DFT results

GaBP2 (#156), +1% uniaxial strain along [1-100] by r2SCAN → average volume per atom 15.9 Å^3/atom
Al2ZnMgSr (#119) by PBEsol → ΔE_f -0.15 eV per atom
AlNb4SiC2 (#187) by r2SCAN → intrinsic resistivity at 300 K 18.1 micro-ohm cm
L12-ordered CuPt3 by r2SCAN+SOC (remark: doubtful) → average DOS within approximately ±0.4 eV of the Fermi level 0.825 states/eV per atom
RuMoHf2 (#123) by r2SCAN → elastic Debye temperature θ_D 290.6 K
wurtzite AlSb by DD-r2SCANH → calculated band gap 1.74 eV [experimental value: AlSb (phase not stated): band gap = 1.6 eV (indirect, approximate absorption edge, optical absorption)]
SnGeSi8C2 (#8) by r2SCAN+SOC (remark: doubtful: it relaxed to a cell whose proportions differ from the given one's by over 8%) → average DOS within approximately ±0.4 eV of the Fermi level 0.217 states/eV per atom, enthalpy of mixing ΔH_mix from the P3m1 end members GeSi4C and SnSi4C -8.594 meV/atom
MgAlInS4 (P222) by PBEsol → relative permittivity ε_r (electronic contribution, averaged over directions) 5.197, orientationally averaged refractive index in the long-wavelength limit 2.280
IrLaGe3 (#107) by SevenNet-0 (machine-learned potential) → average volume per atom 20.4 Å^3/atom
HgPb2SeTe2 (#1) by HSE12s → calculated band gap 0.97 eV
MoCrLa2O8 (#5), +1% uniaxial strain along [001] by PBEsol0 → largest local spin magnetic moment μ_spin 1.854 Bohr magnetons
SiGe9 (#119) by r2SCAN → lowest zone-center optical phonon frequency (negative if imaginary) 66.72 cm⁻¹
cubic BaF2 (Fm-3m) by r2SCAN → average volume per atom 19.8 Å^3/atom [experimental value: volume = 19.86 Å³/atom (diffraction)]
SnRhCo2Y2 (#12) by PBEsol → mean bond length between the Sn site and its 6 nearest neighbours 2.578 angstrom
Sc2N (#164) by r2SCAN → ρ_ph(300 K) in the ab plane 33.71 micro-ohm cm, c-axis resistivity due to electron-phonon scattering at 300 K 48.91 micro-ohm cm, λ_e-ph 0.360, electronic mean free path ℓ at 300 K 3.962 nm
BaAsF (Cmcm), -1% biaxial strain in the (001) plane by r2SCAN → E(ε) − E(0) 1.672 meV/atom, avg. in-plane stress (+ = tension) -1.102 GPa
AuPt3 (#65) by CHGNet 0.3.0 (machine-learned potential) → average volume per atom 16.4 Å^3/atom
Rh2ZrHfAs2 (#160) by LDA → ΔE_f -1.02 eV per atom
B3 ZnO, +1.2% uniaxial strain along [001] by HSE06 → lowest zone-center optical phonon frequency (negative if imaginary) 383.2 cm⁻¹
Ga3Rh6Zr2Hf (#71), at 7.5 GPa by optPBE-vdW → average volume per atom 15.3 Å^3/atom
NaCaP (P-62m) by PET-MAD-S 1.6+D3(BJ) (machine-learned potential) → ΔE_f -1.03 eV per atom
BiCaO3 (#146), at 10 GPa by HSE06 → calculated band gap 3.37 eV
Na2CdI4 (I-42m) by BEEF-vdW (remark: doubtful: it relaxed to a cell whose proportions differ from the given one's by over 8%; without LO-TO splitting) → highest Γ-point phonon frequency 131 cm⁻¹
Rb2NbSeCl5 (I4mm), at 4 GPa by LDA → calculated band gap 1.18 eV